Formula	Symmetry	expt.	Functional	Volume [Å³/atom]
KBaCo4P4	Cmmm	-	r²SCAN	17.7
EuSnF6 (europium tin fluoride)	Fm-3m, #225	-	r²SCAN	21.0
TaTeBr3	P2/c	-	r2SCAN+D4	30.7
flinkite (Mn3(AsO4)(OH)4)	-	volume 10.31 Å³/atom (293 K, diffraction)	r2SCAN+U	10.5
Y-Th-Mn compound YThMn4	F-43m, #216	-	r²SCAN	20.1
quaternary Heusler TiFeCoAl	-	-	GGA-PBE	12.2
YNb2Mo2N5 (yttrium niobium molybdenum nitride)	R-3m, #166	-	GGA-PBE	11.0
Hf(TeO3)2	P2_1/c, #14	-	GGA-PBE	19.2
YB2C2	P4/mbm	-	GGA-PBE	10.2
LuBi2O4Br	P4/mmm	volume 16.82 Å³/atom (diffraction)	r2SCAN+rVV10	16.8
GdReO4Br2	Cmcm, #63	-	r2SCAN+rVV10	27.4
BaIr2B2 (barium iridium boride)	I4/mmm, #139	-	GGA-PBE	17.9
AgSn2SbSe4	Cmmm, #65	-	HSEsol	24.6
Na3UF7	P41	-	r2SCAN+U	15.1
Cs2RbAlBr6	Fm-3m	-	r2SCAN+rVV10	36.3
Lu-In compound Lu5In3	P6_3/mcm, #193	-	r²SCAN	26.8
LiHfOsBi	F-43m	-	GGA-PBE	17.8
PbMoF5 (lead molybdenum fluoride)	Amm2, #38	-	r²SCAN	19.5
Y-Pt-Zn compound YPtZn2	Pmmn, #59	-	r²SCAN	18.5
lithium trifluoroberyllate (LiBeF3)	Pnma, #62	-	r2SCAN0	7.4
KLi2BN2	I4/mmm, #139	-	r2SCAN+rVV10	11.5
Sc2MnAl3	R-3m	-	r²SCAN	17.7
Cd(OH)2	P-3m1	Cd(OH)2 (Cm): volume 9.85 Å³/atom (diffraction)	r2SCAN+D3	9.8
CrOF	Cmcm, #63	-	r2SCAN+rVV10	11.9